DFT results

r2SCAN meta-GGA run on Ni4Au (space group R-3m), external pressure of 6 GPa finished: volume strain εV = -2.909 %
PBEsol+DMFT run on TiSn2O6 (space group P-31m) finished: calculated bandgap = 3.90 eV
PET-MAD-S 1.6 (machine-learned potential) run on ordered Zn0.75Hg0.25S0.75Te0.25 (space group Pmm2) finished: cell volume per atom = 23.1 Å3/atom
optB88-vdW run on Ca2SnS3 (space group P-3m1) finished: cell volume per atom = 24.2 Å3/atom
PET-MAD-S 1.6 (machine-learned potential) run on ordered CuS0.5Te0.5 (space group R3m) finished: second-order elastic constant C44 = 15.06 GPa, Poisson's ratio (Hill) = 0.403, polycrystalline P-wave velocity = 4.041 km/s, aggregate shear-wave velocity VS = 1.629 km/s, Debye temperature ΘD from the average sound velocity = 200.1 K
DFT (PBEsol) run on CaNi2As2 (space group P-3m1) finished: ρ0 × λ (∥ c) = 20.04 10⁻¹⁶ Ω m²
r2SCAN meta-GGA run on K2TlVSe4 (space group I-42m) finished: frequency of the lowest Γ-point optical mode (negative values denote imaginary frequencies) = 41.93 cm^-1, ε∞ (isotropic average) = 5.776, isotropically averaged refractive index n(λ → ∞) = 2.403
r2SCAN meta-GGA run on HfMoZn4 (space group F-43m) finished: cell volume per atom = 14.7 Å3/atom
HSE06 hybrid DFT run on Zr2S (space group P63/mmc), +0.75% uniaxial deformation along [0001] finished: mean density of states in a window of roughly ±0.2 eV centred on EF = 0.326 states/eV per atom, E(ε) − E(0) = 0.808 meV atom⁻¹, uniaxial stress (tension positive) = 1.750 GPa
DFT (PBEsol) run on Ga3BP4 (space group Amm2) (remark: without LO-TO splitting) finished: highest-frequency Γ mode without LO–TO splitting = 614 cm^-1
SevenNet-l3i5+D3(BJ) (machine-learned potential) run on Cd6MgSe3Te4 (space group R3m) finished: cell volume per atom = 31.7 Å3/atom
r2SCAN meta-GGA run on NaLi2BiI6 (space group R3) (remark: doubtful) finished: CBM effective mass = 2.35 m_e
HSE06 hybrid DFT run on ordered In0.4Al0.6As (space group I-4m2), external pressure of 1 GPa finished: volume strain εV = -1.410 %
HSE06 hybrid DFT run on Ag2CaSnSe4 (space group I-42m) finished: heat of formation = -0.75 eV atom⁻¹
r2SCAN meta-GGA run on V4GaSnC2 (space group P-6m2) finished: ρ = 6.888 g/cm^3, ⟨dNN⟩ = 2.215 angstrom, a = 3.004 angstrom, unit-cell parameter c = 12.84 angstrom, average distance from the Sn site to its 12 nearest neighbors = 2.920 angstrom
WC run on L12 Pt3Al, -3.6% biaxial strain parallel to (001), zero out-of-plane strain finished: calculated bandgap = 0.00 eV
BEEF-vdW run on TaAu4 (space group C2/m) finished: heat of formation = 0.08 eV atom⁻¹
DFT (PBEsol) run on Pd5Al (space group C2/m) (remark: without LO-TO splitting) finished: highest-frequency Γ mode without LO–TO splitting = 245 cm^-1
HISS run on NbPt3 (space group Fmmm) finished: mean density of states in a window of roughly ±0.4 eV centred on EF = 0.329 states/eV per atom
r2SCAN meta-GGA run on TiTaNbIr (space group F-43m), biaxial ε∥ = -1%, (001) plane finished: calculated bandgap = 0.00 eV
r2SCAN meta-GGA run on MgPt4AgSb (space group P4/mmm) finished: cell volume per atom = 17.2 Å3/atom
HSE06 hybrid DFT run on MgHfGa6 (space group P4/mmm) (remark: doubtful: it includes the strain energy of another functional's geometry) finished: heat of formation = -0.21 eV atom⁻¹
r2SCAN meta-GGA run on cubic perovskite YAlO3 (space group Pm-3m) finished: ρ = 5.453 g/cm^3, ⟨dNN⟩ = 1.993 angstrom, a = 3.682 angstrom, average distance from the Y site to its 12 nearest neighbors = 2.603 angstrom; vs measured: YAlO3 (orthorhombic perovskite, Pnma): density 5.35 g/cm³
SCAN run on SiRu2O6 (space group P-31m) (remark: doubtful: the run may have ended in a false, metastable or unconverged electronic or spin state) finished: mean density of states in a window of roughly ±0.2 eV centred on EF = 0.759 states/eV per atom, largest atomic spin magnetic moment = 0.000 μB
r2SCAN meta-GGA run on Ba2Cu3AgO4 (space group C2/m), +1% uniaxial strain along [010] finished: frequency of the lowest Γ-point optical mode (negative values denote imaginary frequencies) = 29.18 cm^-1, ε∞ (isotropic average) = 5.489, isotropically averaged refractive index n(λ → ∞) = 2.343
HISS+SOC run on stannite Cu2ZnSiTe4 (space group I-42m), +1.2% biaxial strain in the (100) plane finished: calculated bandgap = 1.17 eV; vs measured: unstrained Cu2ZnSiTe4 (stannite, I-42m): band gap 1.47 eV (300 K, direct)
r2SCAN meta-GGA run on 2H-carborundum (space group P63mc), biaxial ε∥ = +0.75%, (11-20) plane (remark: without LO-TO splitting) finished: highest-frequency Γ mode without LO–TO splitting = 832 cm^-1; vs measured: unstrained SiC (3-layer polytype, F-43m): highest zone-centre phonon 795 cm⁻¹ (Raman)
LDA+SOC run on KIF2 (space group P63/mmc), biaxial ε∥ = +3%, (10-10) plane finished: calculated lowest direct band-gap energy E_dir = 0.844 eV
r2SCAN meta-GGA run on Cd2PdCuP2 (space group P-6m2) finished: mean density of states in a window of roughly ±0.2 eV centred on EF = 0.347 states/eV per atom
HSE06 hybrid DFT run on FrCsKLaI6 (space group F-43m) finished: heat of formation = -1.77 eV atom⁻¹
DFT-LDA run on ordered InSe0.25S0.75 (space group Cm), biaxial ε∥ = +0.5%, (100) plane finished: E(ε) − E(0) = 0.368 meV atom⁻¹, average of the two in-plane principal stresses (tension taken as positive) = 0.452 GPa
DFT (PBEsol) run on ErFe2Si2 (space group I4/mmm), +2% biaxial strain in the (001) plane finished: a = 3.966 angstrom, ρ = 7.607 g/cm^3, ⟨dNN⟩ = 2.413 angstrom, shortest center-to-vertex distance in the Fe coordination polyhedron = 2.253 angstrom, first-shell Fe bond distance (max.) = 2.253 angstrom; vs measured: unstrained ErFe2Si2 (I4/mmm): a = 3.882, c = 9.876 Å (293 K, powder diffraction)